hexagonal NbTaN2 (space group P-6m2) by MACE-MPA-0 (machine-learned potential) (remark: without LO-TO splitting) -> ω_max(Γ) 566 1/cm
Te-I, at 4.5 GPa by r2SCAN+rVV10 (remark: without LO-TO splitting) -> ω_max(Γ) 136 1/cm [measured: Te (P3221) at ambient pressure: highest zone-centre phonon = 141 cm⁻¹ (Raman at room temperature)]
monoclinic Pd3PtGe2Si2 (space group Pm) by MACE-MPA-0 (machine-learned potential) (remark: without LO-TO splitting) -> ω_max(Γ) 314 1/cm
HfSi3O8 (space group Cmmm) by RPBE (remark: without LO-TO splitting) -> ω_max(Γ) 880 1/cm
orthorhombic SiGe (space group Pmma), +0.5% biaxial strain in the (001) plane by Tersoff (force field) (remark: without LO-TO splitting) -> ω_max(Γ) 507 1/cm [measured: Si0.5Ge0.5 (diamond-type random alloy, Fd-3m): highest zone-centre phonon = 490 cm⁻¹ (film, 300 K, Raman scattering)]
trigonal SnSi5 (space group P3m1) by GFN1-xTB (tight binding) (remark: without LO-TO splitting) -> ω_max(Γ) 467 1/cm
rhombohedral Fe3Mn (space group R-3m) by MACE-MPA-0 (machine-learned potential) (remark: without LO-TO splitting) -> ω_max(Γ) 240 1/cm
rhombohedral GeTe by PET-MAD-S 1.6 (machine-learned potential) (remark: without LO-TO splitting) -> ω_max(Γ) 147 1/cm [measured: highest zone-centre phonon = 127 cm⁻¹ (rhombohedral ferroelectric, Raman scattering)]
orthorhombic PtCu2Al3 (space group Fmm2) by PET-OMat-S (machine-learned potential) (remark: without LO-TO splitting) -> ω_max(Γ) 370 1/cm
trigonal WMoN2 (space group P3m1) by DFT-PBEsol (remark: without LO-TO splitting) -> ω_max(Γ) 739 1/cm
InTe (space group Fm-3m), +0.5% biaxial strain in the (001) plane by DFT-PBE (remark: without LO-TO splitting) -> ω_max(Γ) 83 1/cm
GeSi3 (space group P-4m2), -3% biaxial strain in the (001) plane by DFT-PBE (remark: without LO-TO splitting) -> ω_max(Γ) 494 1/cm [measured: Si0.75Ge0.25 (diamond-type random alloy, Fd-3m): highest zone-centre phonon = 502 cm⁻¹ (film, 300 K, Raman scattering)]
cubic KOs2S6 (space group Fd-3m) by PET-OMat-S (machine-learned potential) (remark: without LO-TO splitting) -> ω_max(Γ) 439 1/cm
periclase (MgO), -1.6% biaxial strain in the (001) plane by DFT-PBE (remark: without LO-TO splitting) -> ω_max(Γ) 422 1/cm [measured: unstrained MgO (rocksalt, Fm-3m): highest zone-centre phonon = 396 cm⁻¹ (single crystal, 300 K, infrared spectroscopic ellipsometry)]
tetragonal YAl7N8 (space group P4/mmm) by PET-OMat-S (machine-learned potential) (remark: without LO-TO splitting) -> ω_max(Γ) 862 1/cm
ZrMo2 Laves phase by DFT-PBEsol (remark: without LO-TO splitting) -> ω_max(Γ) 334 1/cm